Calculated properties

DFT (PBEsol) gives ordered AgTa0.5Nb0.5O3 (R3, #146) (+2% biaxial strain in (0001), no Poisson relaxation) a calculated band gap of 1.94 eV.
DFT (PBEsol) predicts that orthorhombic LaTiO3 (-0.75% (001) biaxial strain) (remark: doubtful: the average over energy may be far from the value at the Fermi level itself, and can even change the other way) has a density of states within about 0.4 eV of the Fermi level of 0.429 states/eV per atom.
DFT (PBEsol) gives Pb2ZrTiO6 (Amm2) (+2% uniaxial strain along [100]) a volume of 13.5 Å³ per atom.
PBE+D3(BJ) gives Cu2PI (P-6m2, #187) (pressure: 3 GPa) a volume of 20.8 Å³ per atom.
PET-MAD-S 1.6 (machine-learned potential) gives Mg2AuSn (F-43m, #216) an energy of formation of -0.11 eV per atom.
DFT (PBE) gives ordered PbHgS1.5Se0.5 (R3m, #160) a density of 6.379 g/cm³, a mean distance to the nearest neighbour of 2.695 Å, a lattice constant a of 4.293 Å, a lattice constant c of 48.49 Å and a mean distance from the Pb site to its 4 nearest neighbours of 2.932 Å.
DFT (r2SCAN) predicts that Hf2VNiSi4 (Pm) has a mean distance from the V site to its 8 nearest neighbours of 2.679 Å.
DFT (PBE) gives Cs2RbAsBr6 (Fm-3m, #225) (+1.5% (001) biaxial strain) a calculated band gap of 2.88 eV.
SCAN gives In2CuSn (P3m1, #156) a calculated band gap of 0.00 eV.
HSE06@PBE predicts that Ca2In2O5 (Ima2) has a calculated band gap of 2.24 eV.
DFT (PBEsol) gives HfTaZrN3 (P3m1, #156) a density of 12.21 g/cm³, a mean distance to the nearest neighbour of 2.217 Å, a lattice constant a of 3.165 Å, a lattice constant c of 7.723 Å and a mean distance from the Zr site to its 6 nearest neighbours of 2.276 Å.
DFT (PBE) gives CuCdZn2O4 (Amm2, #38) a calculated band gap of 0.00 eV.
PET-OMat-S (machine-learned potential) predicts that ordered Sc0.5Al0.5N (P4/mmm, #123) has a shear modulus (Hill average) of 164.3 GPa, a Young's modulus (Hill average) of 390.7 GPa, an elastic constant C11 of 454.2 GPa, an elastic constant C12 of 55.24 GPa, an elastic constant C13 of 124.0 GPa and an elastic constant C33 of 368.7 GPa.
TPSS gives antifluorite Be2C (-0.75% strain applied along the [111] axis) a calculated smallest direct gap of 4.521 eV.
DFT (PBEsol) predicts that MnPd (Pm-3m, #221) (remark: not the ground state) has a net moment of 2.18 μB per atom.
In experiments on unstrained La2S3 (Pnma), the volume is 25.78 Å³/atom (diffraction). DFT (PBE) gives alpha-La2S3 (+0.5% (001) biaxial strain) a volume of 25.5 Å³ per atom.
DFT (PBEsol) gives ordered Ga0.5AlIn0.5O3 (Cm, #8) (+2% (001) biaxial strain) a calculated band gap of 1.89 eV.
PET-OMat-S (machine-learned potential) gives Pb3STe2 (Cmmm, #65) a highest zone-centre vibration of the computed cell of 155.0 cm⁻¹ and an energy relative to the I4/mmm order of 12.92 meV/atom.
DFT (PBEsol) gives SnSi2Ge3 (Imm2, #44) (-1.2% (001) biaxial strain) (remark: without LO-TO splitting) a top optical phonon of 404 cm⁻¹.
DFT (PBE) predicts that Cd4SbB3O10 (Cm) (-1% biaxial strain in the (010) plane) has a longest distance from O to its first shell of neighbours of 1.997 Å and a strain normal to the (010) plane of 0.759 %.
DFT (PBEsol) predicts that SrAl2HfO6 (R32, #155) has a mean electron mass of 0.60 electron masses.
HSE06@PBE gives Ga2AlAs3 (Imm2, #44) a calculated smallest direct gap of 1.619 eV.
DFT (PBE) predicts that Mo3Ir (Pmm2, #25) (lattice fixed to that of Ru3Ir) has a mean distance to the nearest neighbour of 2.647 Å and a mean distance from the Mo site to its 12 nearest neighbours of 2.702 Å.
SevenNet-l3i5 (machine-learned potential) predicts that Zn4SiS6 (Cc) has a volume of 20.3 Å³ per atom.
Measurements on unstrained NbN (P63/mmc) find a volume of 10.55 Å³/atom (diffraction). PET-OMAD-S (machine-learned potential) gives δ′-NbN (P63/mmc, #194) (+2% strain applied along the [0001] axis) a volume of 10.6 Å³ per atom.
PET-OMAD-S (machine-learned potential) gives SnSiO4 (Cmmm) (at 3 GPa) a volume of 9.8 Å³ per atom.
DFT (r2SCAN) predicts that CuAlSSe (R3m, #160) has a hole mass (harmonic mean over directions) of 0.442 m_e.
DFT (PBEsol) gives In3GaP3As (R3m) (-2% biaxial strain in the (0001) plane) a lattice constant a of 4.033 Å, a lattice constant c of 40.95 Å, a density of 5.027 g/cm³, a mean distance to the nearest neighbour of 2.469 Å, a shortest distance from P to its first shell of neighbours of 2.351 Å and a longest distance from P to its first shell of neighbours of 2.541 Å.
DFT (PBE) gives MgGeSi2O6 (R3, #146) a density of 3.152 g/cm³, a mean distance to the nearest neighbour of 1.824 Å, a lattice constant a of 4.759 Å, a lattice constant c of 20.07 Å and a mean distance from the Si site to its first shell of neighbours of 1.790 Å.
PBE0@PBE gives La4Zr3O12 (R-3, #148) a calculated smallest direct gap of 6.597 eV.
vdW-DF2 predicts that ordered SrTi0.5Hf0.5O3 (I4/m, #87) (remark: doubtful: it includes the strain energy of another functional's geometry) has an energy of formation of -3.61 eV per atom.
DFT (PBEsol) gives Sr4MoFe3O12 (P4/mmm, #123) (+1.5% strain applied along the [100] axis) a volume of 11.5 Å³ per atom.